DFT results

r2SCAN run on gadolinium indate in Pnma, (100) surface plane, 8.8 Å film finished: maximum spin magnetic moment on a single atom = 6.919 μB
r2SCAN run on Pt9InSn2 in P4/mmm, Au substituting for Pt (site 3 of 4), 1 in 36 finished: unit cell dimension a = 4.030 angstrom, lattice constant c = 12.05 angstrom, average nearest-neighbor distance at the 12-coordinate dopant site = 2.864 angstrom, change in cell volume per atom = 0.348 %
r2SCAN run on Ti4VGe3 in I4/mcm finished: electronic density of states near the Fermi level (within about 0.4 eV) = 0.778 states/eV per atom
PET-OMat-S (machine-learned potential) run on CoRuMg2Sb2 in C2/c, neutral Ru-on-Sb antisite (RuSb), 24-atom cell, from the pure elements finished: E_form = 2.61 eV
r2SCAN run on Mo4W4Ta in I4/mmm, (100) surface plane, 9.5 Å film finished: average nearest-neighbor distance = 2.645 angstrom, geometric slab thickness excluding atomic radii = 7.765 angstrom, shortest interatomic distance = 2.539 angstrom
r2SCAN run on YPd5Al2 in I4/mmm, (100) surface, 6.1 Å film (remark: doubtful) finished: electronic density of states near the Fermi level (within about 0.2 eV) = 0.290 states/eV per atom
r2SCAN run on Mo2VS4 in P-1, Cr substitutional on vanadium (Cr_V), 1 in 4 (remark: doubtful: it includes the strain energy of another functional's geometry) finished: energy of substitution = 0.58 eV
HISS+SOC run on PdPtTe3S in P3m1 (remark: doubtful: the average over energy may be far from the value at the Fermi level itself, and can even change the other way) finished: electronic density of states near the Fermi level (within about 0.2 eV) = 0.363 states/eV per atom
PBEsol run on magnesium metavanadate in C2/m, neutral Mg vacancy defect (Va_Mg), 54-atom cell, from the pure elements finished: E_form = 9.37 eV
PET-OMat-S (machine-learned potential) run on NiCa6As2 in P-62m (remark: without LO-TO splitting) finished: highest Γ-point phonon frequency = 233 cm-1
vdW-DF3-opt2 run on Ag2SnSe3 in Fdd2, neutral Ag vacancy (site 2 of 3), 24-atom cell finished: calculated gap between the highest occupied and lowest unoccupied levels = 0.000 eV
GW (G0W0 from r2SCAN) run on YAlCO in P63mc, Si substituting for C, 1 in 8 finished: calculated largest E_g near the Fermi energy = 1.566 eV, calculated gap between the highest occupied and lowest unoccupied levels = 1.566 eV
r2SCAN run on SrCuCo2F8 in Cmmm, (010) surface, 10.8 Å film finished: E_vac − E_F = 5.67 eV
LDA run on HfZrMoS6 in P312 finished: compression modulus = 56 GPa
PET-MAD-S 1.6 (machine-learned potential) run on SnIrSc in P-62m finished: average volume per atom = 18.7 Å³ per atom
PBEsol run on Ga5In2P2As5 in Imm2, neutral P-on-In antisite (PIn) (next to 4 As), 28-atom cell, from the pure elements finished: E_form = 1.90 eV
HISS+SOC run on Zn3SSe2 in I-4m2, (100) surface plane, 7.8 Å film (remark: doubtful: it includes the strain energy of another functional's geometry) finished: surface energy per unit area = 0.43 J/m2
HISS run on CuNiRuTa in Pmmm, Pd substitutional on Cu (PdCu), 1 in 8 finished: electronic density of states near the Fermi level (within about 0.4 eV) = 0.169 states/eV per atom
HSE06 run on HfNbCS in P-6m2, (11-20) surface, 8.3 Å film finished: calculated E_g = 0.00 eV
r2SCAN run on SnZnIrSr in R3m finished: unit cell dimension a = 4.440 angstrom, lattice constant c = 16.97 angstrom
r2SCAN run on Ga3InP3As in Cm, neutral P-on-Ga antisite (PGa) (site 1 of 4), 32-atom cell finished: mean radial displacement of the defect's first coordination shell (positive outward) = 0.051 angstrom, largest host-atom relaxation distance = 0.348 angstrom
HSE06 run on LaGa3 in C2/m, Al substituting for Ga (site 3 of 3), 1 in 24 finished: electronic density of states near the Fermi level (within about 0.4 eV) = 0.206 states/eV per atom
N12-SX run on TlLaSSe in R3m, (11-20) surface plane, 8.6 Å film finished: IP = 4.74 eV
BEEF-vdW run on Heusler AlPd2Ti in Fm-3m, Hf substitutional on Ti (HfTi), 1 in 8 finished: energy of substitution = -0.24 eV
vdW-DF3-opt1 run on Sc3SbSe2 in C2/c, (010) surface plane, 17.6 Å film finished: E_vac − E_F = 3.93 eV
PBEsol run on Bi2RuCaO8 in P2/m, N substitutional on O (NO) (site 1 of 3), 1 in 16 finished: energy of substitution = 4.32 eV
vdW-DF-C09 run on NiIrO4, (010)-oriented film, about 12 Å thick ({110} on the underlying tetragonal axes), with S for the outermost O finished: electronic density of states near the Fermi level (within about 0.2 eV) = 0.709 states/eV per atom, spin polarisation in the vicinity of the Fermi level = -9.31 %, maximum spin magnetic moment on a single atom = 0.783 μB
revTPSS run on ordered Hg0.5Mg0.5Te in R3m (remark: doubtful: it includes the strain energy of another functional's geometry) finished: E_form = -0.49 eV per atom
r2SCAN run on Al3ZnPt4 in I4/mmm, (100) surface plane, 6.0 Å film finished: surface energy per unit area = 1.64 J/m2
HSE06+D3 run on ordered W0.5Mo0.5S2 in Cm finished: calculated E_g (direct) = 2.223 eV [experiment: W0.5Mo0.5S2 (alloy, P63/mmc): smallest direct gap = 1.92 eV (80 K, reflectance)]
HSE06 run on ordered Sn0.5Ge2.5C in Pmm2 (remark: doubtful: it includes the strain energy of another functional's geometry) finished: E_form = 0.60 eV per atom
r2SCAN run on Ge3Si4C3 in Cm, neutral native Si interstitial (Si_i), 30-atom cell finished: largest host-atom relaxation distance = 0.983 angstrom